Simulation summary

formula & symmetry & system & functional & remark & result & observed \\
\hline
Zr3SeTe5 & P3m1 & +1.6% biaxial strain in the (0001) plane, other dimensions held & rVV10 & without LO-TO splitting & maximum zone-center phonon frequency (no LO-TO splitting) 209 1/cm & - \\
orthorhombic AuAgLaSi$_{2}$ & F222, #22 & - & PET-OMat-S (machine-learned potential) & - & volume per atom 19.8 A^3/atom & - \\
tetragonal Al$_{2}$InP$_{2}$As & I$\bar{4}$m2, #119 & under biaxial strain of -4.5% in the (110) plane & GW (G0W0 from r2SCAN) & - & theoretical energy gap 1.78 eV & - \\
YScCd & I4mm & - & HSE06 & - & density of states within about 0.2 eV of the Fermi energy 0.932 states/eV per atom; ⟨v$_{F}$⟩ 2.490 10⁵ m/s; modulus of rigidity (Hill average) 36.56 GPa; Hill-averaged Young's modulus 90.31 GPa; elastic constant C$_{11}$ 91.26 GPa; elastic constant C$_{12}$ 31.71 GPa & - \\
monoclinic ZrCu$_{2}$Te$_{3}$ & C2/m, #12 & at 8 GPa & HSEsol & - & volume per atom 21.6 A^3/atom & - \\
triclinic ZnCoI$_{3}$Br & P1, #1 & - & r2SCAN+D3(BJ) & - & ΔE$_{f}$ -0.76 eV/atom & - \\
trigonal AuPdSb$_{2}$ & P$\bar{3}$m1, #164 & - & AM05 & - & volume per atom 21.6 A^3/atom & - \\
MgIn2Se4 & I-42m & - & r2SCAN & - & density 4.710 g/cm^3; mean nearest-neighbor separation 2.589 Å; a 5.816 Å; c 11.88 Å; average distance from the In site to its 4 nearest neighbors 2.608 Å & - \\
orthorhombic InYTe$_{2}$ & Amm2, #38 & - & PBEsol & - & lowest optical phonon frequency at Γ (imaginary shown as negative) 41.64 1/cm & - \\
Au3In4 & R-3m & - & OFR2 & - & density of states within about 0.2 eV of the Fermi energy 0.364 states/eV per atom & - \\
LuTiAl6 & P-6m2 & - & optB86b-vdW & - & ΔE$_{f}$ -0.33 eV/atom & - \\
monoclinic ScSbO$_{4}$ & P2/c, #13 & - & SevenNet-l3i5+D3(BJ) (machine-learned potential) & - & volume per atom 11.8 A^3/atom & - \\
CsIF6 & R-3m & - & PBEsol & doubtful & harmonic mean of the directional hole effective masses 5.550 m_e & - \\
trigonal Cu$_{2}$Mg$_{3}$ & P$\bar{3}$m1, #164 & - & r2SCAN & - & density 3.692 g/cm^3; mean nearest-neighbor separation 2.600 Å; a 4.408 Å; c 5.346 Å; average distance from the Cu site to its 11 nearest neighbors 2.766 Å & - \\
tetragonal RhYSi & P4/nmm, #129 & - & PBEsol+U & - & theoretical energy gap 0.00 eV & - \\
trigonal Sn$_{2}$S$_{2}$SeTe & P3m1, #156 & uniaxial ε_[1$\bar{1}$00] = +1%, ε$_{⊥}$ = 0 & LDA & - & density of states within about 0.2 eV of the Fermi energy 0.232 states/eV per atom & - \\
tetragonal GaAgMg$_{2}$Te$_{4}$ & I$\bar{4}$2m, #121 & ε_[001] = +4.5%, uniaxial & HSE06 & - & volume per atom 32.7 A^3/atom & - \\
tetragonal CdRb$_{2}$F$_{2}$I$_{2}$ & I4/mmm, #139 & (001) biaxial strain, ε$_{∥}$ = -1.5%, ε$_{⊥}$ = 0 & r2SCAN & - & strain energy 2.925 meV atom⁻¹; average in-plane stress (σ$_{xx}$ + σ$_{yy}$)/2 (tensile > 0) -1.129 GPa & - \\
tetragonal bismuth oxyselenide & I4/mmm, #139 & at 5 GPa & HSE06 & - & theoretical direct band gap 2.344 eV & - \\
orthorhombic Rh$_{2}$W & Immm, #71 & - & r2SCAN & - & theoretical energy gap 0.00 eV & - \\
rhombohedral Ga$_{2}$Al$_{2}$YN$_{5}$ & R3m, #160 & - & SevenNet-l3i5 (machine-learned potential) & doubtful: the cell is unstable against strain in DFT & elastic constant C$_{11}$ 257.2 GPa; elastic constant C$_{12}$ 108.6 GPa; elastic constant C$_{13}$ 87.28 GPa; elastic constant C$_{33}$ 355.9 GPa; elastic constant C$_{44}$ -36.58 GPa & - \\
vacancy-ordered double perovskite cesium tellurium bromide & - & - & PBEsol+D3(BJ) & - & volume per atom 31.7 A^3/atom & volume = 35.71 Å³/atom (diffraction) \\
tetragonal NiMgP & I4/mmm, #139 & - & WC & - & density of states within about 0.2 eV of the Fermi energy 0.278 states/eV per atom & - \\
tetragonal RhCaN & P4/mmm, #123 & - & HSE06 & - & density of states within about 0.2 eV of the Fermi energy 0.297 states/eV per atom; ⟨v$_{F}$⟩ 9.101 10⁵ m/s & - \\
Ti4MoIr3 & I4/mmm & - & LDA & doubtful: it includes the strain energy of another functional's geometry & ΔE$_{f}$ -0.82 eV/atom & - \\
γ-P3N5 & Imm2 & - & r2SCAN & - & volume per atom 9.3 A^3/atom & volume = 9.25 Å³/atom (diffraction) \\
NaLuTe2 & R-3m & - & PET-MAD-S 1.6 (machine-learned potential) & - & volume per atom 30.2 A^3/atom & - \\
cubic CoCaLiH$_{6}$ & F$\bar{4}$3m, #216 & - & r2SCAN & - & ε(0) 12.1 & - \\
orthorhombic Pt$_{2}$Nb & Immm, #71 & - & SOGGA11 & - & lowest optical phonon frequency at Γ (imaginary shown as negative) 102.1 1/cm & - \\
NiPd5Ag2 & P2/m & - & PBEsol & - & volume per atom 14.6 A^3/atom & - \\
monoclinic ZnSr$_{5}$O$_{6}$ & C2/m, #12 & - & PBEsol & doubtful: two programs disagree under PBEsol & harmonic mean of the directional hole effective masses 1.099 m_e & - \\
monoclinic NbBe$_{5}$O$_{6}$ & C2/m, #12 & - & r2SCAN+D3(BJ)-ATM & - & volume per atom 7.8 A^3/atom & - \\